SevenNet-l3i5+D3(BJ) (machine-learned potential) run on RbLiTaNbO6 (R3m) finished: lowest optical phonon at the zone centre (negative if imaginary) = 46.66 cm⁻¹
rVV10 run on GaGe2SbTe5 (P3m1, #156) (remark: without LO-TO splitting) finished: top optical phonon = 160 cm⁻¹
CHGNet 0.3.0 (machine-learned potential) run on orthorhombic NiSi (Pnma, #62) (remark: doubtful: it relaxed to a cell whose proportions differ from the given one's by over 8%; without LO-TO splitting) finished: top optical phonon = 299 cm⁻¹ [experimental value: NiSi (Pnma): highest zone-centre phonon = 398 cm⁻¹ (film, Raman scattering at room temperature)]
PBE run on ordered TiSi0.75Ge0.25 (P2/m, #10), (001) biaxial strain, ε = -1% finished: lattice constant a = 4.330 Å, lattice constant b = 3.616 Å, lattice constant c = 7.657 Å, density = 4.838 g/cm³, mean distance to the nearest neighbour = 2.620 Å, shortest distance from Ge to its first shell of neighbours = 2.672 Å
r2SCAN run on ZnO, under uniaxial strain of -1.2% in the [0001] direction finished: energy relative to the unstrained cell = 0.753 meV/atom, uniaxial stress, positive in tension = -1.669 GPa
PBE run on ordered Sn0.5Si0.5O2 (Cmmm, #65), (010) biaxial strain, ε = +1% finished: volume = 10.4 Å³ per atom
AM05 run on YPbPS (P4/mmm, #123), (001) biaxial strain, ε = +1.2% finished: density of states within about 0.2 eV of the Fermi level = 0.068 states/eV per atom
revPBE+D3(BJ) run on ordered Cd0.25Zn0.75S (P3m1, #156), +6.75% [0001]/[11-20] shear strain finished: hole mass (harmonic mean over directions) = 0.572 m_e